Calculations on Ca2MgO3 [Immm] (at 1.5 GPa) with r2SCAN yield a lowest q = 0 optical phonon frequency ν_opt (minus sign if imaginary) of 46.50 cm-1, a direction-averaged optical dielectric constant of 3.441 and a n_avg (long-wavelength limit, mean over directions) of 1.855.
Calculations on ScRhS [F-43m] with SCAN+rVV10 yield an average volume per atom of 16.9 Å^3/atom.
Calculations on TaAu [Pm-3m] (1 + 1 superlattice) with r2SCAN yield a mean density of states in a window of roughly ±0.4 eV centred on EF of 1.065 states/eV per atom, an isotropically averaged Drude plasma energy of 3.158 eV and a (ρλ)_avg over directions of 21.25 10⁻¹⁶ Ω m².
Calculations on ordered Sn0.5Ge2.5N4 [Pm, No. 6] with r2SCAN yield an average volume per atom of 13.0 Å^3/atom.
Calculations on SSe3Sn5Te [I4mm, No. 107] (cell parameters taken from Pb5SSe3Te) with r2SCAN yield a mean nearest-neighbour distance of 2.794 Å and an average nearest-neighbor distance at the 6-coordinate Sn site of 3.135 Å.
Calculations on Ti3InN [Pmmm] with PET-OMAD-S (machine-learned potential) (remark: without LO-TO splitting) yield a top zone-centre optical mode of 673 cm-1.
Calculations on HfN4Nb2V [P3m1, No. 156] with PBEsol yield an elastic stiffness constant C33 of 650.8 GPa, an elastic stiffness constant C44 of 154.2 GPa, a Poisson's ratio (Hill) of 0.257, a longitudinal sound velocity vl (polycrystalline) of 7.657 km s⁻¹, a transverse wave speed cT in a polycrystalline solid of 4.379 km s⁻¹ and a Debye temperature (elastic) of 668.5 K.
Calculations on AlB4Zr [Pmma, No. 51] (2:2 superlattice) with r2SCAN yield a ρ of 4.745 g/cm³, a mean nearest-neighbour distance of 1.980 Å, a length of lattice vector a of 5.383 Å, a unit-cell edge length b of 3.428 Å, a unit-cell parameter c of 6.125 Å and a Zr–neighbour distance averaged over the 12 closest atoms of 2.488 Å.
With PET-OMat-S (machine-learned potential), we obtain for Mo2RuTi2 [I4/mmm, No. 139] an elastic stiffness constant C44 of 75.06 GPa, a Poisson's ratio (Hill) of 0.307, a longitudinal sound velocity vl (polycrystalline) of 6.178 km s⁻¹, a transverse wave speed cT in a polycrystalline solid of 3.261 km s⁻¹ and a Debye temperature (elastic) of 436.8 K.
Calculations on Rh2TaW3 [Cmmm, No. 65] with PET-OMat-S (machine-learned potential) yield a shear modulus (VRH average) of 69.03 GPa, a modulus of elasticity (Hill average) of 190.4 GPa, a Poisson's ratio (Hill) of 0.379, a longitudinal sound velocity vl (polycrystalline) of 4.637 km s⁻¹, a transverse wave speed cT in a polycrystalline solid of 2.045 km s⁻¹ and a Debye temperature (elastic) of 274.3 K.
Calculations on Mg3PbSSe3 [Pmm2, No. 25] with LDA (remark: doubtful) yield a harmonic average of the effective mass of holes over crystal directions of 0.529 m_0.
Calculations on H2SSr2 [P-3m1, No. 164] with PET-OMAD-S (machine-learned potential) (remark: without LO-TO splitting) yield a top zone-centre optical mode of 856 cm-1.
With r²SCAN+rVV10, we obtain for AlAu2Mg [Fm-3m, No. 225] a theoretical band gap Eg of 0.00 eV.
With r2SCAN, we obtain for MoRhZr2 [P4/mmm, No. 123] (cell parameters taken from Zr2MoAg) a basal-plane resistivity scaling figure of merit (ρ0λ) of 11.87 10⁻¹⁶ Ω m² and a c-axis resistivity scaling figure of merit (ρ0λ) of 14.02 10⁻¹⁶ Ω m².
With HSE06, we obtain for As2BaTi [P63/mmc, No. 194] (+2.4% equibiaxial strain in (0001)) a lowest q = 0 optical phonon frequency ν_opt (minus sign if imaginary) of 65.28 cm-1.
With r2SCAN, we obtain for At2Cl2Cs2Pb [I4/mmm, No. 139] (+2% strain applied along the [110] axis) a lowest q = 0 optical phonon frequency ν_opt (minus sign if imaginary) of 21.04 cm-1, a direction-averaged optical dielectric constant of 3.644 and a n_avg (long-wavelength limit, mean over directions) of 1.909.
In experiments on Sc2Si2O7 (C2/m), the volume is 11.47 Å³/atom (diffraction). Calculations on thortveitite-type scandium pyrosilicate with SevenNet-0 (machine-learned potential) yield an average volume per atom of 11.8 Å^3/atom.
Calculations on Al2NiTa [P4/mmm, No. 123] with PET-OMat-S (machine-learned potential) yield a bulk elastic modulus of 160 GPa.
Measurements on BaTiO3 (tetragonal, P4mm) find a band gap of 3.2 eV. Calculations on orthorhombic perovskite barium metatitanate with RS-DDH yield a theoretical band gap Eg of 4.00 eV.
With r²SCAN+D3(BJ)-ATM, we obtain for Cu2ZnI4 [I-42m] (-1% uniaxial strain along [100]) a total energy per atom referenced to zero strain of 0.204 meV atom⁻¹ and an applied uniaxial stress (σ > 0 for tension) of -0.212 GPa.
With rVV10, we obtain for PtSSe3Ti [P3m1, No. 156] a lowest q = 0 optical phonon frequency ν_opt (minus sign if imaginary) of 30.97 cm-1.
With r2SCAN, we obtain for AlN4ScY2 [P2/m, No. 10] (remark: doubtful) an electron effective mass m* of 0.29 m_0.
With HSE06, we obtain for CaPbS4Sr2 [P2/m, No. 10] a theoretical lowest direct bandgap of 3.260 eV.
With PBEsol, we obtain for Ca3O4Zn [Cmmm, No. 65] a bulk elastic modulus of 124 GPa.